| crystal | symmetry | case | theory | calculated bandgap [eV] | measured |
|---|---|---|---|---|---|
| monoclinic HfW2N3 | #10 | at 5 GPa | DFT (PBE) | 0.00 | - |
| tetragonal VRuN | #119 | - | r2SCAN+SOC | 0.00 | - |
| GeO | - | two-dimensional structure | MS2 | 2.40 | - |
| monoclinic Hg11Ga4P4Cl16 | #12 | +2% uniaxial strain along [001] | HSE06@PBE | 2.84 | - |
| monoclinic ordered Mg0.5Zn0.5O | #8 | +1.2% uniaxial strain along [010] | HSE06@PBE | 3.65 | Mg0.5Zn0.5O (alloy, P63mc): band gap = 4.5 eV (film) |
| hexagonal NbMnSi | #189 | - | DFT (LDA) | 0.00 | - |
| monoclinic ordered WS1.25Se0.75 | #8 | - | HSE06@PBE | 1.26 | - |
| monoclinic ordered Ge0.1875Si0.8125 | #8 | +1% uniaxial strain along [100] | PBE0@PBE | 1.65 | - |
| tetragonal LiPt6Pd | #123 | -3% uniaxial strain along [001] | DFT (PBEsol) | 0.00 | - |
| trigonal CaZnO2 | #156 | -4.5% biaxial strain in the (11-20) plane | hybrid DFT (HSE06) | 3.23 | - |
| ZnTiNiO4 | Imma | - | hybrid DFT (HSE06) | 2.58 | - |
| BiPO4 | Cmcm | at 12 GPa | HSE06@PBE | 5.15 | BiPO4 (P21/c): optical gap = 3.8 eV (from a Tauc plot for an indirect gap, at an unstated temperature, by diffuse reflectance, on a powder) |
| trigonal Mg3Zn3SSe5 | #156 | on the lattice of Cd3Zn3SSe5 | RPBE | 1.74 | - |
| monoclinic Mg3CdZn2O6 | #8 | -1% biaxial strain in the (001) plane | DFT (PBE) | 1.37 | - |
| SiO2 | P6222 | +1% uniaxial strain along [0001] | DFT (r2SCAN) | 6.26 | unstrained SiO2 (quartz, P3121): band gap = 9.0 eV (approximate) |
| monoclinic ordered AlP0.25As0.75 | #8 | - | PBE0@PBE | 3.02 | - |
| Mg3HgS2Se2 | Cm | - | DFT (PBE) | 1.27 | - |
| beta-SiC | - | +0.75% biaxial strain in the (110) plane | DFT (PBE) | 1.32 | unstrained SiC (3C, F-43m): band gap = 2.23 eV |
| rhombohedral MgHgSeTe | #160 | - | hybrid DFT (HSE06) | 1.03 | - |
| Ge2PBr | - | two-dimensional structure, -2% biaxial strain in its plane | HSE03 | 1.26 | - |
| orthorhombic SiSe2 | - | -1.5% biaxial strain in the (001) plane | HSE06@PBE | 2.49 | unstrained SiSe2 (phase not stated): band gap = 2.4 eV |
| tetragonal MnPtNi6 | #123 | on the lattice of MnFeNi6 | DFT (PBE) | 0.00 | - |
| rhombohedral Ge5Si9 | #160 | - | revTPSS | 0.42 | - |
| monoclinic SnSi2O6 | #5 | +0.75% biaxial strain in the (001) plane | HSE06@PBE | 5.23 | - |